Simulation summary

We ran r²SCAN on CoCrF6 (R-3) (remark: not the ground state) and found that its formation enthalpy is -2.60 eV per atom.

When ZrTiSi (I4/mmm, no. 139) is calculated with MACE-MPA-0 (machine-learned potential), the volume is 17.7 Å3/atom.

When YCu4Ga (Cmmm, no. 65) is calculated with r²SCAN, the volume is 15.0 Å3/atom.

We ran SCAN on rhombohedral perovskite KNbO3 and found that its calculated energy band gap is 2.72 eV.

When beta-Ga2O3 is calculated with HSE06, the calculated energy band gap is 4.18 eV. Experimentally, it has a band gap of 4.9 eV (monoclinic).

We ran HSE06 on BaCaSr4In2O2 (I4/mmm, no. 139) and found that its lowest Γ-point phonon frequency excluding acoustic modes (imaginary reported as negative) is 22.01 cm-1.

We ran PBEsol0 on Na2TlNbO4 (I-42m, no. 121) (-1% (001) biaxial strain) and found that its calculated energy band gap is 5.17 eV.

When LiZrRuSb (F-43m, no. 216) is calculated with PBEsol, the orientationally averaged effective hole mass (harmonic average) is 0.662 mₑ, the isotropic shear modulus μ (Hill approximation) is 73.87 GPa, the Young's modulus (Voigt–Reuss–Hill average) is 189.7 GPa, the elastic stiffness constant C11 is 216.7 GPa and the elastic stiffness constant C12 is 111.5 GPa.

We ran r2SCAN0 on Cs2LaBiS4 (P2/m, no. 10) (with the lattice vectors of Rb2LaBiS4) and found that its calculated energy band gap is 3.29 eV.

We ran LDA on KSnFI2 (P21/m, no. 11) and found that its calculated energy band gap is 2.43 eV.

When Ba2WO5 (Pnma, no. 62) (ε_[001] = +1%, uniaxial) is calculated with HSE06, the calculated energy band gap is 4.27 eV. Experiment gives unstrained Ba2WO5 (Pnma) a band gap of 3.9 eV (powder, UV-vis diffuse reflectance).

We ran LDA on TiRu3 (P63/mmc, no. 194) (with the lattice vectors of MoRu3) (remark: doubtful) and found that its average DOS within approximately ±0.2 eV of the Fermi level is 1.202 states/eV per atom.

When ordered Mg0.25Zn0.75O (Pmm2, no. 25) is calculated with r²SCAN, the lowest Γ-point phonon frequency excluding acoustic modes (imaginary reported as negative) is 96.64 cm-1, the Tr(κL)/3 at 300 K is 30.93 W m⁻¹ K⁻¹ and the average κL at 300 K (isotopically pure) is 33.42 W m⁻¹ K⁻¹.

When K2AgRhF6 (Fm-3m, no. 225) is calculated with r²SCAN, the volume is 15.9 Å3/atom.

We ran PBEsol on YIrH6 (R-3m, no. 166) and found that its Debye temperature from elastic wave velocities is 436.7 K.

When NaLi2AgSr2S4 (Cm, no. 8) is calculated with PBEsol, the orientationally averaged effective hole mass (harmonic average) is 0.658 mₑ, the isotropic shear modulus μ (Hill approximation) is 26.13 GPa, the Young's modulus (Voigt–Reuss–Hill average) is 66.38 GPa, the ω_max(Γ) of the simulation cell is 339.2 cm-1, the E_mix (ref. NaLi3Sr2S4 and NaAg3Sr2S4, both Cm) is -2.043 meV atom⁻¹ and the polycrystalline Poisson's ratio ν (Hill average) is 0.270.